DFT results

DFT-PBEsol predicts that the (100) surface of B2Te5 (I4/m) (16.0 Å film) has an ionization energy of 5.02 eV.
DFT (LDA) gives a sheet of CdSnI3Br (Cm) (2 layers) (remark: doubtful) an ionization energy of 6.07 eV.
HSE06@PBE predicts that a slab cut parallel to the (110) plane of indium(III) arsenide (thickness ≈ 11 Å) has an ionization energy of 5.17 eV.
DFT-r2SCAN predicts that a sheet of Zr2SSe2Te has an ionization energy of 5.39 eV.
DFT-PBE gives the (11-20) face of YAlN2 (P3m1, no. 156) (5.2 Å thick film) an ionization energy of 3.73 eV.
PBE+D3(BJ) predicts that the (10-10) face of ordered Ge0.75Sn0.25 (P-3m1, no. 164) (hydrogen-terminated film, 7.2 Å thick) has an ionization energy of 4.50 eV.
SCAN gives the (100) face of Sr2TiSnO6 (I4/m, no. 87) (11.2 Å thick film) an ionization energy of 6.55 eV.
DFT-PBE gives the (100) face of ordered CdS0.2Se0.8 (Imm2, no. 44) (4.3 Å thick film) an ionization energy of 5.81 eV.
DFT-PBE predicts that the (11-20) face of GaBSb2 (R3m, no. 160) (8.0 Å thick film) has an ionization energy of 4.58 eV.
DFT (LDA) predicts that the (001) face of ordered Hf0.5Zr0.5O2 (P21/c, no. 14) (8.0 Å thick film) has an ionization energy of 6.66 eV.
r2SCAN+rVV10 predicts that a sheet of AlBr3 (C2/m) (2 layers) has an ionization energy of 7.31 eV.
HSE06@PBE predicts that the (11-20) face of Rb2PtC2 (P-3m1, no. 164) (11.0 Å thick film) has an ionization energy of 2.69 eV.
DFT-r2SCAN predicts that the (11-20) face of Ge2SiC (P3m1, no. 156) (5.2 Å thick film) has an ionization energy of 4.92 eV.
PW91 gives the (100) surface of BiTaTe4 (Pmn21) (5.8 Å film) an ionization energy of 4.66 eV.
DFT-PBEsol gives the (100) surface of KCuMnS2 (I-4m2) (7.8 Å film) an ionization energy of 3.55 eV.
DFT (LDA) predicts that an isolated sheet of gallium(II) selenide (P-6m2, no. 187) (2 ML) has an ionization energy of 5.62 eV. Experimentally, GaSe (P-6m2) has an ionisation energy of 5.4 eV (ultraviolet photoemission in ultrahigh vacuum).
HSE06@PBE predicts that the (11-20) surface of InGaN2 (R3m) (5.1 Å film) has an ionization energy of 5.95 eV.
DFT-PBEsol gives the (0001) face of β-tin(IV) nitride (P63/m, no. 176) (8.6 Å thick film) an ionization energy of 5.79 eV. In experiments on Sn3N4 (Fd-3m), the ionisation energy is 5.9 eV (film).
DFT-PBE gives an isolated sheet of ordered Sn0.5Ge0.5Se (Pmc21, no. 26) (2 ML) (remark: doubtful) an ionization energy of 4.16 eV.
HSE06@PBE predicts that the (11-20) face of wurtzite Si0.5Ge0.5 (hydrogen-terminated film, 9.9 Å thick) has an ionization energy of 4.92 eV.
DFT-r2SCAN predicts that the (100) surface of ScTaO4 (I-4m2) (7.8 Å film) has an ionization energy of 7.35 eV.
DFT (LDA) gives a Ge substitutional on N in a sheet of boron nitride (1/16 substitution) (remark: doubtful) an ionization energy of 5.39 eV.
DFT-PBEsol gives the (0001) surface of hexagonal Gd2O3 (P-3m1) (17.5 Å film) an ionization energy of 5.85 eV.
PW91 gives the (110) surface of AlSb (F-43m) (11.0 Å film) an ionization energy of 4.84 eV. In experiments on it, the ionisation energy is 5.22 eV ((110) face).
DFT-HSE06 gives a sheet of CdI2-type MgBr2 (P-3m1) (4 layers) an ionization energy of 8.12 eV.
r2SCAN+D3(BJ) gives the (001) surface of Hg (Im-3m) (3.8 Å film) an ionization energy of 5.56 eV.
DFT-PBEsol gives the (010) face of Al4P2AsSb (Cm, no. 8) (4.1 Å thick film) an ionization energy of 5.70 eV.
DFT (LDA) predicts that the (110) face of tin(IV) sulfide (I-42d, no. 122) (5.7 Å thick film) has an ionization energy of 6.01 eV. Experiment gives SnS2 (P-3m1) an ionisation energy of 6.44 eV (single crystal, 300 K, slight surface contamination, possible band bending, XPS).
DFT (LDA) gives the (110) face of Sc2InN3 (I4/mmm, no. 139) (6.8 Å thick film) an ionization energy of 4.40 eV.
rSCAN gives an isolated sheet of Cu2WS2Se2 (Fmm2, no. 42) (layer number N = 1) (remark: doubtful) an ionization energy of 5.55 eV.
optB88-vdW gives an isolated sheet of WSSe (Cm, no. 8) (2 ML) (remark: doubtful) an ionization energy of 5.25 eV.
DFT-HSE06 predicts that a sheet of tetradymite-type Sb2SeTe2 (R-3m) (3 layers) has an ionization energy of 4.76 eV.